At the DFT (PBE) level, B2 RuSi (+2.4% shear strain between [001] and [110]) (remark: doubtful) shows a near-Fermi-level density of states (DOS, window half-width ≈ 0.2 eV) of 0.135 states/eV per atom.
At the PBE+D3(BJ) level, MgZnO2 (R-3m) (remark: doubtful: it includes the strain energy of another functional's geometry) shows a relative energy vs. the Cm polymorph of -15.93 meV/atom.
At the PET-MAD-S 1.6+D3(BJ) (machine-learned potential) level, Bi₅SbTe₆ (P3m1) shows a lowest zone-centre optic mode frequency (negative when imaginary) of 16.07 1/cm.
According to PET-OMat-S (machine-learned potential), HfVTi₂O₈ (Cmm2) has a volume per atom of 11 Å3/atom.
According to SevenNet-l3i5 (machine-learned potential), rutile SnO2 (P42/mnm) has a volume per atom of 13 Å3/atom. In experiments on it, the volume is 11.91 Å³/atom (diffraction).
According to PBE0@PBE, In2GaAlO6 (P-6m2) (-1.5% biaxial strain in the (0001) plane) has a theoretical VBM–CBM gap of 4.0 eV.
At the DFT-LDA level, Sc₂Ge₂Te₅ (P3̄m1) shows a theoretical VBM–CBM gap of 0.6 eV.
According to DFT (PBE), Bi₂VAsO₈ (I4̄) has a cell length a of 5.164 angstrom, a lattice constant c of 11.81 angstrom, a ρ of 7.085 g/cm³, a mean NN distance of 1.857 angstrom, a smallest first-neighbour distance of vanadium of 1.745 angstrom and a largest V–ligand distance in the first coordination shell of 1.745 angstrom.
At the DFT (r2SCAN) level, Zr₃Mn₃Bi₂ (R32) (remark: doubtful: it includes the strain energy of another functional's geometry) shows a ΔHf of 0.0 eV per atom.
According to DFT (PBEsol), W2MoO9 (Cmmm) (+2% biaxial strain in the (010) plane) has a largest W–ligand distance in the first coordination shell of 1.936 angstrom and a lattice strain perpendicular to the (010) planes of -0.628 %.
At the SevenNet-l3i5+D3(BJ) (machine-learned potential) level, ordered In₀.₅Ga₀.₅P₀.₅Sb₀.₅ (Pmm2) (-1.2% biaxial strain in the (100) plane) shows a lowest zone-centre optic mode frequency (negative when imaginary) of 72.00 1/cm.
According to DFT (PBEsol), a 2D slab of Zr₂VTiSe₈ has a magnetic moment per atom of 0.1 μB per atom.
At the optB88-vdW level, RuCuAl₄ (Cmmm) (-1.5% biaxial strain in the (100) plane) shows a volume per atom of 14 Å3/atom.
According to SevenNet-0 (machine-learned potential), Na₂AgI₃ (P3̄m1) (+1.6% biaxial strain in the (0001) plane) has a volume per atom of 33 Å3/atom.
At the DFT (PBEsol) level, rhombohedral BiAlO3 (R3c) (at 2.5 GPa) (remark: without LO-TO splitting) shows a highest phonon wavenumber at q = 0 (without LO–TO splitting) of 733 1/cm.
At the PBEsol+D3(BJ) level, a sheet of Bi2S3 (+2% biaxial strain in its plane) shows an ionization energy of 5.9 eV.
At the rVV10 level, GeYGa₃Te₇ (P3m1) shows a ΔHf of -0.4 eV per atom.
At the TPSS level, AgAl (P6̄m2) (-2% biaxial strain in the (0001) plane) shows a theoretical VBM–CBM gap of 0.0 eV.
According to PBE+D3(BJ), LaCuZn (Imm2) has a lowest zone-centre optic mode frequency (negative when imaginary) of 64.38 1/cm.
At the GW (G₀W₀@PBE) level, ordered Sn₀.₂₅Si₀.₇₅O₂ (C2/m) shows a theoretical VBM–CBM gap of 5.3 eV.
According to DFT (PBE), rock-salt GeSe (Fm3̄m) has a ΔHf of -0.2 eV per atom. As measured, GeSe (Pnma) has a formation enthalpy of -50.3 kJ/mol, or -0.261 eV/atom (298.15 K, fluorine combustion calorimetry).
According to DFT (PBEsol), KBr (P6₃/mmc) has a ΔE relative to the B1 phase of 52.66 meV/atom.
At the SevenNet-l3i5 (machine-learned potential) level, ordered Hf₀.₅Zr₀.₅O₂ (R3̄m) shows a volume per atom of 11 Å3/atom.
At the DFT (PBE) level, ordered ZnS₀.₅Se₀.₅ (P3m1) (+2% biaxial strain in the (0001) plane) (remark: without LO-TO splitting) shows a highest phonon wavenumber at q = 0 (without LO–TO splitting) of 283 1/cm.
According to PBEsol+SOC, ordered Ba₀.₅Sr₀.₅F₂ (P4/mmm) (+1% biaxial strain in the (100) plane) has a theoretical direct gap Eg,dir of 6.405 eV.
At the MACE-MPA-0 (machine-learned potential) level, stishovite (SiO₂) (P4₂/mnm) shows a volume per atom of 8 Å3/atom. As measured, SiO2 (P42/mnm) has a volume of 7.75 Å³/atom (diffraction).
At the DFT (r2SCAN) level, Al3As2Sb (P3m1) (+0.5% biaxial strain in the (10-10) plane) shows a volume per atom of 25 Å3/atom.
At the DFT (r2SCAN) level, Rb4ZnPAs (R3m) (on the lattice of K4ZnPAs) shows a mean NN distance of 2.871 angstrom and an average distance from the Rb site to its first coordination shell of 3.675 angstrom.
According to DFT (PBE), ordered Sc₀.₈In₀.₂N (I4/mmm) (+0.75% biaxial strain in the (001) plane) has a volume per atom of 12 Å3/atom.
At the DFT (PBEsol) level, B2 RuTa (Pm-3m) (remark: doubtful: the cell is unstable against strain in DFT) shows a second-order elastic constant C11 of 141.4 GPa, a second-order elastic constant C12 of 337.1 GPa and a second-order elastic constant C44 of 91.98 GPa.
According to HSE06@PBE, ordered Hf₀.₅Zr₀.₅Se₂ (C2/m) (+0.5% biaxial strain in the (100) plane) (remark: doubtful: the step to a band edge, which was taken from another method's bands, may not hold here) has a theoretical direct gap Eg,dir of 0.979 eV.
At the DFT-LDA level, Y2CoGa8 (P4/mmm) shows a near-Fermi-level density of states (DOS, window half-width ≈ 0.4 eV) of 0.363 states/eV per atom.